Computed values

With DFT (r2SCAN), we obtain for In2B3N5 (#119) (external pressure of 2 GPa) a lattice constant a of 2.841 Å, a c of 22.29 Å, a theoretical density of 6.132 g/cm3 and an average nearest-neighbor distance of 1.769 Å.
With DFT (r2SCAN), we obtain for yttrium scandium aluminum nitride (YScAl2N4) (#12) a lattice constant a of 10.18 Å, a unit-cell edge length b of 3.084 Å, a c of 5.532 Å, a theoretical density of 4.721 g/cm3, an average nearest-neighbor distance of 2.105 Å and an angle β between the conventional lattice vectors a and c of 98.80 °.
With DFT (r2SCAN), we obtain for ZnGeP2 (P-4m2) a lattice constant a of 3.806 Å, a c of 5.477 Å, a theoretical density of 4.186 g/cm3, an average nearest-neighbor distance of 2.340 Å, a smallest first-neighbour distance of phosphorus of 2.335 Å and a longest P bond length in the first coordination shell of 2.354 Å. Experiment gives ZnGeP2 (chalcopyrite, I-42d) a density of 4.17 g/cm³.
Calculations on InBSb2 (#115) with DFT (PBEsol) yield a lattice constant a of 4.053 Å, a c of 6.172 Å, a theoretical density of 6.046 g/cm3, an average nearest-neighbor distance of 2.463 Å, a smallest first-neighbour distance of indium of 2.755 Å and a longest In bond length in the first coordination shell of 2.755 Å.
Calculations on GaAlSb2O8 (#3) (biaxially strained by -0.5% in the (001) plane) with DFT (r2SCAN) yield a lattice constant a of 4.479 Å, a unit-cell edge length b of 5.478 Å, a c of 4.995 Å, a theoretical density of 6.344 g/cm3, an average nearest-neighbor distance of 1.928 Å and a smallest first-neighbour distance of oxygen of 1.897 Å.
Calculations on fluorite-type cobalt disilicide with DFT (r2SCAN) yield a lattice constant a of 5.314 Å, a theoretical density of 5.095 g/cm3, an average nearest-neighbor distance of 2.301 Å and an average distance from Co to its 8 nearest neighbors of 2.301 Å. When CoSi2 (Fm-3m) is measured, a = 5.35 Å (C1) and the density is 4.95 g/cm³ (cubic).
With DFT (r2SCAN), we obtain for Li4Rb2KCsTe4 (#107) (biaxially strained by +0.75% in the (001) plane) a lattice constant a of 7.062 Å, a c of 15.94 Å, a theoretical density of 3.682 g/cm3, an average nearest-neighbor distance of 3.142 Å, a smallest first-neighbour distance of cesium of 3.744 Å and a longest Cs bond length in the first coordination shell of 3.782 Å.
With DFT (r2SCAN), we obtain for gold nickel oxide (AuNiO2) (#166) a lattice constant a of 2.955 Å, a c of 18.07 Å, a theoretical density of 10.48 g/cm3 and an average nearest-neighbor distance of 1.984 Å.
With DFT (r2SCAN), we obtain for MgRhCu2 (P4/mmm) a lattice constant a of 3.700 Å, a c of 3.865 Å, a theoretical density of 7.981 g/cm3, an average nearest-neighbor distance of 2.616 Å and an average distance from Rh to its 12 nearest neighbors of 2.656 Å.
With hybrid DFT (HSE06), we obtain for Ga2GeTe (#122) a lattice constant a of 5.979 Å, a c of 11.98 Å, a theoretical density of 5.268 g/cm3, an average nearest-neighbor distance of 2.525 Å and an average distance from Te to its 4 nearest neighbors of 2.749 Å.
Calculations on chalcopyrite zinc silicon diarsenide (external pressure of 1.5 GPa) with DFT (r2SCAN) yield a lattice constant a of 5.571 Å, a c of 10.86 Å, a theoretical density of 4.795 g/cm3, an average nearest-neighbor distance of 2.373 Å, a smallest first-neighbour distance of silicon of 2.353 Å and a longest Si bond length in the first coordination shell of 2.353 Å. In the lab, ZnSiAs2 (chalcopyrite, I-42d) at ambient pressure shows a = 5.61, c = 10.88 Å (298 K) and a density of 4.7 g/cm³.
With DFT (r2SCAN), we obtain for AlInPAs (#25) (biaxially strained by -1.2% in the (010) plane) a lattice constant a of 4.022 Å, a unit-cell edge length b of 4.131 Å, a c of 5.722 Å, a theoretical density of 4.326 g/cm3, an average nearest-neighbor distance of 2.441 Å and a smallest first-neighbour distance of indium of 2.545 Å.
With DFT (r2SCAN), we obtain for cobalt silicide (Co4Si) (#87) a lattice constant a of 5.486 Å, a c of 3.596 Å, a theoretical density of 8.097 g/cm3, an average nearest-neighbor distance of 2.432 Å, a smallest first-neighbour distance of cobalt of 2.432 Å and a longest Co bond length in the first coordination shell of 2.512 Å.
Calculations on CClN (#59) (external pressure of 3 GPa) with HSE06+D3 yield a lattice constant a of 3.538 Å, a unit-cell edge length b of 5.224 Å, a c of 5.503 Å, a theoretical density of 2.007 g/cm3, an average nearest-neighbor distance of 1.303 Å and a smallest first-neighbour distance of carbon of 1.156 Å. Measurements on CClN (Pmmn) find a = 3.977, b = 5.684, c = 5.74 Å (diffraction, on the paper's own axes).
Calculations on VCo2Ga (Fm-3m) with DFT (r2SCAN) yield a lattice constant a of 5.718 Å, a theoretical density of 8.475 g/cm3, an average nearest-neighbor distance of 2.476 Å and an average distance from Ga to its 8 nearest neighbors of 2.476 Å. When it is measured, a = 5.786 Å (L2_1).
Calculations on indium gallium phosphide (InGaP2) (#166) with DFT (r2SCAN) yield a lattice constant a of 3.996 Å, a c of 40.12 Å, a theoretical density of 4.426 g/cm3, an average nearest-neighbor distance of 2.344 Å and an average P nearest-neighbor distance of 2.201 Å.
With DFT (r2SCAN), we obtain for rubidium potassium gold sulfide (RbKAu2S2) (#38) a lattice constant a of 6.666 Å, a unit-cell edge length b of 6.496 Å, a c of 8.037 Å, a theoretical density of 5.559 g/cm3, an average nearest-neighbor distance of 2.646 Å and an average distance from S to its 2 nearest neighbors of 2.319 Å.
Calculations on barium yttrium oxide (Ba2Y2O5) (#12) with DFT (PBEsol) yield a lattice constant a of 12.24 Å, a unit-cell edge length b of 4.251 Å, a c of 7.039 Å, a theoretical density of 5.797 g/cm3, an average nearest-neighbor distance of 2.333 Å and an angle β between the conventional lattice vectors a and c of 123.6 °.
Calculations on B5N2P2As (#119) (-1% uniaxial deformation along [001]) with hybrid DFT (HSE06) yield a lattice constant a of 2.996 Å, a c of 21.05 Å, a theoretical density of 3.849 g/cm3, an average nearest-neighbor distance of 1.790 Å, a smallest first-neighbour distance of arsenic of 1.970 Å and a longest As bond length in the first coordination shell of 1.970 Å.
With DFT (r2SCAN), we obtain for niobium disilicide (NbSi2) (#11) a lattice constant a of 3.545 Å, a unit-cell edge length b of 3.568 Å, a c of 7.328 Å, a theoretical density of 5.505 g/cm3, an average nearest-neighbor distance of 2.516 Å and an average distance from Nb to its 10 nearest neighbors of 2.711 Å. Experimentally, NbSi2 (P6222) has a density of 5.45 g/cm³ (pycnometric, pycnometry).
Calculations on K4OBrI (#107) with DFT (r2SCAN) yield a lattice constant a of 5.208 Å, a c of 17.05 Å, a theoretical density of 2.724 g/cm3 and an average nearest-neighbor distance of 2.837 Å.
With DFT (PBEsol), we obtain for barium nickel phosphide (BaNi2P2) (#139) (biaxially strained by +3.6% in the (001) plane) a lattice constant a of 3.998 Å, a c of 11.38 Å, a theoretical density of 5.782 g/cm3, an average nearest-neighbor distance of 2.468 Å, a smallest first-neighbour distance of nickel of 2.243 Å and a longest Ni bond length in the first coordination shell of 2.243 Å. Experiment gives unstrained BaNi2P2 (I4/mmm) a = 3.947, c = 11.82 Å.
With hybrid DFT (HSE06), we obtain for Pt3Ti3GeSi2 (#44) a lattice constant a of 4.154 Å, a unit-cell edge length b of 12.46 Å, a c of 5.877 Å, a theoretical density of 9.362 g/cm3, an average nearest-neighbor distance of 2.518 Å and an average distance from Ti to its 4 nearest neighbors of 2.545 Å.
With DFT (r2SCAN), we obtain for Al2PAs (#115) a lattice constant a of 3.941 Å, a c of 5.572 Å, a theoretical density of 3.068 g/cm3, an average nearest-neighbor distance of 2.400 Å, a smallest first-neighbour distance of phosphorus of 2.387 Å and a longest P bond length in the first coordination shell of 2.387 Å.